DFT results

Q: What does GGA-PBE give for Zn$_2$Fe$_6$Pr$_3$ in Im-3m?
A: The atomic volume is 17 Å^3/atom.

Q: What does LDA give for 2H-WS2 in P63/mmc?
A: The atomic volume is 17 Å^3/atom.
In the lab, it shows a volume of 17.68 Å³/atom (diffraction).

Q: What does SevenNet-0 (machine-learned potential) give for La2YLuO6 in Pm?
A: The atomic volume is 16 Å^3/atom.

Q: What does PBE+D3(BJ) give for Bi$_4$Te$_2$Se in R-3m (uniaxial strain ε = +0.8% along [1-100])?
A: The atomic volume is 33 Å^3/atom.

Q: What does GGA-PBE give for ZrRu2Nb2N5 in Imm2?
A: The atomic volume is 11 Å^3/atom.

Q: What does MACE-MPA-0+D3(BJ) (machine-learned potential) give for ZrHfS$_3$Se in P3m1 (biaxially strained by +2.4% in the (0001) plane)?
A: The atomic volume is 23 Å^3/atom.

Q: What does GGA-PBE give for Ni (nickel)?
A: The atomic volume is 11 Å^3/atom.
In the lab, it shows a volume of 10.94 Å³/atom (diffraction).

Task: estimate the PET-OMat-S (machine-learned potential) result for Zn$_2$Pb$_4$SeTe$_5$ in Pm.
Answer: atomic volume 34 Å^3/atom

Task: estimate the GGA-PBEsol result for Sn$_2$Cu$_3$Ag$_3$ in Pmm2 (biaxially strained by -1% in the (001) plane).
Answer: atomic volume 16 Å^3/atom

Q: What does GGA-PBEsol give for Li2Mg2CO in R3m (at 3 GPa)?
A: The atomic volume is 11 Å^3/atom.

Q: What does PET-OMat-S (machine-learned potential) give for HfZr3Si3Ge in Pm?
A: The atomic volume is 18 Å^3/atom.

Task: estimate the rigid-ion Morse (force field) result for ordered Mg$_{0.5}$Zn$_{0.5}$O in R3m (biaxially strained by +3% in the (0001) plane).
Answer: atomic volume 12 Å^3/atom

Task: estimate the PBE+D3(BJ) result for SnZnS$_3$ in R3c.
Answer: atomic volume 20 Å^3/atom

Task: estimate the GGA-PBE result for RuWN$_2$ in P6$_3$/mmc.
Answer: atomic volume 10 Å^3/atom

Q: What does SevenNet-0 (machine-learned potential) give for PdPtGe$_2$ in Pmn2$_1$ (uniaxial strain ε = +1% along [100])?
A: The atomic volume is 17 Å^3/atom.

Q: What does GGA-PBEsol give for Cu$_3$Mg$_2$O$_5$ in I-4m2?
A: The atomic volume is 11 Å^3/atom.